hexagonal Zr6RuTeSe (space group P-6, #174) was studied in HSE06, where its theoretical band-gap energy equals 0.00 eV. Within HSE06, GePb5C2 (space group Pm) is found to have a theoretical band-gap energy of 0.00 eV. Within HSE06+D3, triclinic AlIn3Se4 (space group P1, #1) (P1 atomic arrangement with 50% mixed pairs) is found to have a theoretical band-gap energy of 1.61 eV. In the lab, unstrained RuAl2 (Fddd) shows a band gap of 0.3 eV (polycrystal, 95% dense, Arrhenius fit of resistivity above 500 K). Within AM05, TiSi2-type RuAl2 (uniaxial [010] strain of +3.6%, laterally clamped) (remark: doubtful: the gap is so narrow that the bands may be crossed or inverted) is found to have a theoretical band-gap energy of 0.06 eV. tetragonal K2NaGeOF5 (space group I4mm, #107) (biaxially strained by +0.75% in the (110) plane) was studied in HSE06, where its theoretical band-gap energy equals 5.32 eV. Within rev-vdW-DF2, triclinic PN2Cl5 (space group P1, #1) is found to have a theoretical band-gap energy of 2.59 eV. Ag2HfSO6 (space group Fm-3m) was studied in mBJ, where its theoretical band-gap energy equals 3.07 eV. Within sX-LDA, monoclinic CsLiO2 (space group C2/c, #15) is found to have a theoretical band-gap energy of 4.02 eV. orthorhombic CrWN2 (space group Pmm2, #25) (biaxially strained by +0.8% in the (001) plane) was studied in r2SCAN, where its theoretical band-gap energy equals 0.00 eV. Experiment gives SrSnO3 (perovskite, Pnma) an optical gap of 4.06 eV. Within HSE06, orthorhombic SrSnO3 (space group Imma, #74) is found to have a theoretical band-gap energy of 3.49 eV. triclinic C4H16B5NO11 (space group P1, #1) (biaxially strained by -0.75% in the (001) plane) was studied in HSE12, where its theoretical band-gap energy equals 7.72 eV. trigonal UBi2O6 (space group P-3m1, #164) was studied in r2SCAN+D4, where its theoretical band-gap energy equals 1.61 eV. tetragonal SrLi4Ge3 (space group P4/mmm, #123) (keeping the SrMg4Ge3 lattice) was studied in r2SCAN, where its theoretical band-gap energy equals 0.00 eV. Within HISS, monoclinic Mg3CdHf4Co6 (space group Pm, #6) is found to have a theoretical band-gap energy of 0.00 eV. rhombohedral Tl3AsS3 (space group R3m, #160) (+1.6% biaxial (0001) strain at constant perpendicular cell length) was studied in LDA, where its theoretical band-gap energy equals 0.55 eV. Mn4NiCu5 (space group P3m1) was studied in PBEsol+DMFT (remark: not the ground state), where its theoretical band-gap energy equals 0.00 eV. Within HSE06, tetragonal W2NbAl5 (space group I4/mmm, #139) is found to have a theoretical band-gap energy of 0.00 eV. Within evGW@r2SCAN, orthorhombic AlOBr (space group Pmmn, #59) is found to have a theoretical band-gap energy of 7.72 eV. orthorhombic CrNi5 (space group Cmmm, #65) was studied in PBEsol, where its theoretical band-gap energy equals 0.00 eV. orthorhombic BaCuSO (space group Pmmm, #47) (uniaxial strain ε = +0.75% along [001]) was studied in AM05, where its theoretical band-gap energy equals 0.00 eV. trigonal Ni3Zn2Sn (space group P-3m1, #164) was studied in r2SCAN, where its theoretical band-gap energy equals 0.00 eV. Within HSE06, orthorhombic IrCuAl2 (space group Cmme, #67) (under 6 GPa) is found to have a theoretical band-gap energy of 0.00 eV. Within HSE06, tetragonal Sr2NiSO6 (space group I4/m, #87) is found to have a theoretical band-gap energy of 2.76 eV. Within PBEsol, tetragonal CoPt2Ni9 (space group P4/mmm, #123) (uniaxial strain ε = -0.8% along [100]) is found to have a theoretical band-gap energy of 0.00 eV.